Simulation summary

At the r2SCANh level, defect chalcopyrite CdGa2Te4 (space group I-4) shows a calculated band gap of 2.1 eV. According to HSE06 hybrid DFT, GeNbO4 (space group I41/amd) (remark: with a line 69% as strong at 209 cm⁻¹) has a frequency of the strongest Raman line in HSE06 of 934 cm⁻¹. At the DFT (PBEsol) level, silver zinc indium telluride (AgZnInTe3) (space group Cm) (carriers: holes, per-atom: 0.1) shows a superconducting temperature with 0.1 holes per atom of 0.0 K, a superconducting temperature by anisotropic theory with 0.1 holes per atom of 0.0 K, an electron-phonon coupling λ with 0.1 holes per atom of 0.23 and a logarithmic mean energy of the phonons that couple with 0.1 holes per atom of 6.3 meV. At the r2SCAN meta-GGA level, CdZn2Te3 (space group Cc) shows a volume of 31 Å³ per atom. According to HSE06 hybrid DFT, erbium tantalum oxide (ErTaO4) (space group C2/c) has a lattice thermal conductivity in its best direction at 300 K by the Boltzmann equation in HSE06 of 6.89 W/(m K). At the r2SCAN meta-GGA level, lead tin oxide (PbSn3O8) (space group Immm) shows a lattice thermal conductivity in its best direction at 300 K by the Boltzmann equation in r2SCAN of 31.11 W/(m K). According to r2SCANh, SmSbO4 (space group P21/c) (remark: without LO-TO splitting) has a top optical phonon of 788 cm⁻¹. According to r2SCAN+U, CaLaFeSnO6 (space group Pc) has a calculated least direct gap of 2.81 eV. According to a Pourbaix diagram (r2SCAN, with tabulated energies of ions and oxides), Sc2Ti3Si4 (space group P21/c) (pH: 7) has a driving force to decompose in water at pH 7 and 1.23 V of 8.33 eV per atom, a share of its atoms other than O and H that dissolve or leave as gas at pH 7 and 1.23 V of 39 % and a volume of the solids with oxygen that it turns into at pH 7 and 1.23 V, over its own of 1.2. According to Ziman's formula (on r2SCAN's electron-phonon coupling, with PBEsol's spin-orbit correction), Sn4SbTe3 (space group R-3m) (spin-orbit: if heavy) has a rise of the phonon-limited resistivity with temperature at 300 K in r2SCAN, with any correction for spin-orbit coupling of 0.339 % per K. According to the bands' velocities (r2SCAN, with PBEsol's spin-orbit correction), MgAuIn (space group F-43m) has a plasma energy in r2SCAN, with any correction for spin-orbit coupling of 7.44 eV. According to a fit to the RPA's screening (on r2SCAN's bands), ordered Ga0.25Al0.75P (space group P-43m) has an inverse range of the screening of 1.21 Å⁻¹.